DFT results

crystal & space group & case & theory & volume [Å³/atom] & expt. \\
\hline
Ru9Rh & P-6m2, hexagonal & (0001) in-plane biaxial strain of +1.2% & r2SCAN & 13.8 & - \\
InPb & Pm-3m, cubic & - & PBE & 29.9 & - \\
ordered Mg0.25Zn0.75S & P3m1, trigonal & - & PET-MAD-S 1.6 (machine-learned potential) & 20.4 & - \\
K2RbBiCl6 & Fm-3m, cubic & - & LAK & 37.9 & - \\
CaCu2Si2 & I4/mmm & at 4 GPa & PET-OMat-S (machine-learned potential) & 15.6 & CaCu2Si2 (I4/mmm) at ambient pressure: volume 16.32 Å³/atom (diffraction) \\
ScFeGe & P-62m, hexagonal & in the ferromagnetic phase & PBE & 16.0 & - \\
ordered Sn0.5Ge0.1Si0.4 & R3m, rhombohedral & - & PET-MAD-S 1.6 (machine-learned potential) & 27.5 & - \\
trirutile magnesium antimonate & - & - & PET-OMat-S+D3(BJ) (machine-learned potential) & 11.4 & volume 10.97 Å³/atom (diffraction) \\
ordered Al0.5Ga0.5P & P-4m2, tetragonal & - & GFN1-xTB (tight binding) & 21.9 & - \\
BaSnO2S & P4/mmm & - & PBE+D3(BJ) & 18.1 & - \\
ordered Ta0.5Nb0.5P & Pmmn, orthorhombic & - & PBE & 16.2 & - \\
Ti2N2ClBr & Pmm2 & +0.75% biaxial strain in the (001) plane & LDA & 16.6 & - \\